In experiments on unstrained BAs (F-43m), the volume is 13.63 Å³/atom (diffraction). wurtzite boron arsenide (-1.2% biaxial strain in the (0001) plane) was studied in GGA-PBEsol, where its volume equals 13.3 Å³ per atom.
tetragonal Sr3VO4F (I4/mcm) was studied in PBE+U, where its largest spin moment on one atom equals 1.820 μB.
Within GGA-PBE, orthorhombic HfTi2VO8 (Pmmm) (+2% uniaxial strain along [001]) is found to have a lattice constant a of 3.011 Å, a lattice constant b of 6.611 Å, a lattice constant c of 6.767 Å, a density of 5.586 g/cm³, a mean distance to the nearest neighbour of 1.970 Å and a shortest distance from O to its first shell of neighbours of 1.932 Å.
RuCoPdNi (Pmmm) (+3% biaxial strain in the (001) plane) was studied in revPBE, where its net magnetic moment equals 1.13 μB per atom.
rhombohedral SiC4 (R3m) (+2% biaxial strain in the (0001) plane) was studied in MACE-MPA-0 (machine-learned potential), where its energy relative to the unstrained cell equals 12.93 meV/atom and its mean in-plane stress, positive in tension equals 13.26 GPa.
In the lab, MnTiO3 (trigonal, R-3) shows a formation enthalpy of -1358 kJ/mol (298 K). orthorhombic manganese(II) titanate (Imma) was studied in GGA-PBEsol (remark: not the ground state), where its formation energy equals -2.31 eV per atom.
Experiment gives unstrained Ag (Fm-3m) a band gap of 0 eV (a metal, no gap). Within GGA-PBEsol, 2H-elemental silver (-1.2% biaxial strain in the (10-10) plane) is found to have a calculated band gap of 0.00 eV.
Within revPBE, Ti5S8 (C2/m) (+1.2% biaxial strain in the (001) plane) is found to have a calculated band gap of 0.00 eV.
LaCuOSe (P4/nmm) (-2% biaxial strain in the (001) plane) was studied in GGA-PBE, where its energy relative to the unstrained cell equals 7.012 meV/atom and its mean in-plane stress, positive in tension equals -3.058 GPa.
MgZnSc4Se8 (F-43m) (-3% biaxial strain in the (001) plane, other dimensions held) was studied in GGA-PBEsol (remark: doubtful: the gap is so narrow that the bands may be inverted), where its hole mass (harmonic mean over directions) equals 0.314 m_e.
trigonal Ga5AlN6 (P3m1) (+1.2% biaxial strain in the (0001) plane) was studied in GGA-PBEsol, where its strain normal to the (0001) plane equals -0.584 %.
A two-dimensional (2D) nanosheet of SnSeTe (on the lattice of MoSeTe) was studied in r²SCAN (remark: doubtful), where its work function equals 5.74 eV.
Within GGA-PBEsol, cubic K2AuGaCl6 (Fm-3m) is found to have a volume of 25.2 Å³ per atom.
Within r²SCAN, cubic strontium titanium oxide (Pm-3m) (remark: doubtful) is found to have a hole mass (harmonic mean over directions) of 1.172 m_e.
rhombohedral GeSi3 (R-3m) was studied in GFN1-xTB (tight binding), where its volume equals 22.5 Å³ per atom.
Be3ZnO3Se (Pm) (-0.75% uniaxial strain along [100]) was studied in GGA-PBEsol, where its energy relative to the unstrained cell equals 0.303 meV/atom and its uniaxial stress, positive in tension equals -1.087 GPa.
Within PET-MAD-S 1.6 (machine-learned potential), rhombohedral ZnTiBr6 (R-3) is found to have a formation energy of -1.25 eV per atom.
Within optB88-vdW, monoclinic SnSiGe2 (Cm) (-3% biaxial strain in the (100) plane, other dimensions held) is found to have a calculated band gap of 0.00 eV.
Within GGA-PBE, MnFeCo2Ni4 (Pmm2) is found to have a net magnetic moment of 1.38 μB per atom.
Within GGA-PBEsol, rhombohedral ScInO3 (R3c) (+1% biaxial strain in the (10-10) plane, other dimensions held) is found to have a mean distance to the nearest neighbour of 2.083 Å, a shortest distance from In to its first shell of neighbours of 2.138 Å and a longest distance from In to its first shell of neighbours of 2.286 Å.
Within GGA-PBEsol, orthorhombic Pb2AsVO6 (Amm2) (remark: doubtful) is found to have a mean electron effective mass of 2.15 electron masses.
Within LDA, hexagonal TiMoN2 (P63/mmc) is found to have a volume of 9.5 Å³ per atom.
tetragonal MnPdNi6 (P4/mmm) was studied in GGA-PBE, where its density equals 9.059 g/cm³, its mean distance to the nearest neighbour equals 2.529 Å, its lattice constant a equals 5.117 Å, its lattice constant c equals 3.594 Å and its mean distance from the Pd site to its 12 nearest neighbours equals 2.569 Å.
tetragonal Pb2CGe (P-4m2) was studied in LAK, where its volume equals 26.9 Å³ per atom.